DFT results

Task: estimate the PET-MAD-S 1.6 (machine-learned potential) result for B<sub>4</sub>N<sub>3</sub>P (Pmm2).
Answer: bulk modulus B<sub>0</sub> 280 GPa

Q: What does GGA-PBE give for PdAuSn<sub>8</sub> (C222)?
A: The bulk modulus B<sub>0</sub> is 54 GPa.

Q: What does GGA-PBEsol give for YScGaN<sub>3</sub> (P3m1)?
A: The bulk modulus B<sub>0</sub> is 195 GPa.

Q: What does GGA-PBEsol give for NbAs (I4<sub>1</sub>md)?
A: The bulk modulus B<sub>0</sub> is 178 GPa.
Experiment gives NbAs (I41md) a bulk modulus of 180 GPa (tetragonal, high-pressure XRD).

Task: estimate the PET-MAD-S 1.6 (machine-learned potential) result for Ca3AsBr3 (Pm-3m, cubic) (cell parameters taken from Ca3AsCl3).
Answer: bulk modulus B<sub>0</sub> 52 GPa

Q: What does GGA-PBEsol give for Pt<sub>3</sub>Li (Pm-3m)?
A: The bulk modulus B<sub>0</sub> is 213 GPa.

Task: estimate the SevenNet-l3i5 (machine-learned potential) result for PbSi<sub>11</sub> (P3m1).
Answer: bulk modulus B<sub>0</sub> 71 GPa

Task: estimate the EAM (force field) result for ordered W<sub>0.375</sub>Mo<sub>0.625</sub> (C2).
Answer: bulk modulus B<sub>0</sub> 285 GPa